Simulation summary

EAM (force field) predicts that Co1 Fe1 Ni1 Pd1 (P4mm, No. 99) has an elastic stiffness coefficient c44 of 104.2 GPa and a Poisson's ratio from the Hill-averaged bulk and shear moduli of 0.371.
LAK predicts that YAl2 (Fd-3m) (at 2 GPa) has an electronic density of states near the Fermi level (within about 0.2 eV) of 0.515 states/eV per atom.
PET-MAD-S 1.6 (machine-learned potential) gives Al4AsSb3 (P3m1) an elastic stiffness coefficient c44 of 24.56 GPa.
HSE06@PBE gives Be1 K4 P2 (R-3m, No. 166) a calculated band gap of 1.9 eV.
PBEsol gives a sheet of Ti2N2FBr (+0.5% biaxial strain in its plane) (remark: doubtful) an ionisation energy of 6.5 eV.
PBEsol predicts that rock-salt TiC (Fm-3m, No. 225) has a bulk modulus B of 270 GPa. In the lab, TiC (Fm-3m) shows a bulk modulus of 242 GPa (rock-salt).
LDA predicts that A15 V3Ge (Pm-3n, No. 223) (remark: doubtful: it includes the strain energy of another functional's geometry) has a formation energy from the elements of -0.4 eV/atom. When V3Ge (Pm-3n) is measured, the formation enthalpy is -141.2 kJ/mol (cubic, 298 K).
PBE gives C1 Cd3 Te1 (Pmmm, No. 47) (external pressure of 1 GPa) an a-axis lattice constant of 3.804 angstrom, a length of lattice vector c of 7.030 angstrom, a D_calc of 6.808 g/cm^3, an average distance from each atom to its closest neighbor of 2.438 angstrom and a volume change of -1.953 %.
GFN1-xTB (tight binding) predicts that As3 In6 N1 P2 (P31m, No. 157) (remark: without LO-TO splitting) has a highest Γ-point phonon frequency of 396 cm-1.
LDA predicts that Sb2 Te3 (R-3m, No. 166) (biaxial ε∥ = +2%, (0001) plane) has a lowest optical-branch frequency at the BZ center (negative for an imaginary mode) of 54.99 cm-1.
PBE predicts that Nb1 Y1 (R-3m, No. 166) has a formation energy from the elements of 0.5 eV/atom.
optB88-vdW predicts that α-Ti (P6_3/mmc, No. 194) has a mean atomic volume of 17 Å3/atom. Measurements on it find a volume of 17.64 Å³/atom (diffraction).
r2SCAN gives Ga2AlSb3 (I-4m2) an elastic stiffness coefficient c13 of 38.16 GPa, an elastic stiffness coefficient c33 of 86.23 GPa, an elastic stiffness coefficient c44 of 42.52 GPa, a Poisson's ratio from the Hill-averaged bulk and shear moduli of 0.241, a Vickers hardness (empirical model) of 5.120 GPa and an isotropic aggregate VP of 4.429 km/s.
PBE+U gives Sr2Cr3MnO8 (P21) a magnetic moment per atom of 0.9 μ_B/atom.
r2SCAN+rVV10 predicts that Al1 B3 N4 (Imm2, No. 44) has a calculated direct band gap of 3.266 eV.
PBE predicts that Pd5 Zr1 (F-43m, No. 216) has an electronic density of states near the Fermi level (within about 0.2 eV) of 0.729 states/eV per atom.
PBEsol gives ordered KCl0.8I0.2 (R-3m, No. 166) (external pressure of 1 GPa) an a-axis lattice constant of 4.440 angstrom, a length of lattice vector c of 54.64 angstrom, a D_calc of 2.479 g/cm^3, an average distance from each atom to its closest neighbor of 3.120 angstrom, a shortest bond length from K to its first coordination sphere of 3.091 angstrom and a distance from potassium to the furthest atom in its first coordination sphere of 3.372 angstrom.
PBE gives As5 Fe8 Ni4 (I4/m, No. 87) a formation energy from the elements of -0.1 eV/atom.
r2SCAN gives Ni1 Pd1 Si2 (P4mm, No. 99) a calculated band gap of 0.0 eV.
PBE predicts that Cr1 Ge1 Se1 Te1 (R3m, No. 160) has an electronic density of states near the Fermi level (within about 0.2 eV) of 0.379 states/eV per atom, an average vF of 6.193 10⁵ m/s, a near-EF spin polarization of 99.57 % and a maximum site-projected spin moment of 4.213 μB.
PBE gives O6 Pb1 Sn1 Sr1 Ti1 (R3m, No. 160) (under uniaxial strain of +1.5% in the [0001] direction) (remark: doubtful) a hole effective mass (harmonic mean over directions) of 1.370 m0.
PBEsol gives ordered Sn0.5Ge2.5N4 (Pm, No. 6) (+2.4% biaxial strain parallel to (001), zero out-of-plane strain) (remark: doubtful) a hole effective mass (harmonic mean over directions) of 1.886 m0.
SevenNet-l3i5 (machine-learned potential) predicts that HAlO2 (Pa-3) (+1.6% uniaxial strain along [001]) has a strain energy of 1.876 meV atom⁻¹ and a uniaxial stress (+ tensile, − compressive) of 5.355 GPa.
PBE predicts that Cr6 Ir1 N2 Ru1 (P4/mmm, No. 123) has a formation energy from the elements of -0.2 eV/atom.